How well do first-principles methods describe K4SiO4 (P21/c)?

### Volume
| source | value | notes |
|---|---|---|
| r2SCAN+rVV10 | 17.05 Å³/atom | calculated |
| r²SCAN | 17.47 Å³/atom | calculated |
| expt. | 17.59 Å³/atom | diffraction |